DFT results

MACE-MPA-0 (machine-learned potential) gives Re2U in Cmcm ((001) in-plane biaxial strain of +3%) a volume of 18.6 Å^3/atom. When unstrained Re2U (Cmcm) is measured, the volume is 18.12 Å³/atom (diffraction).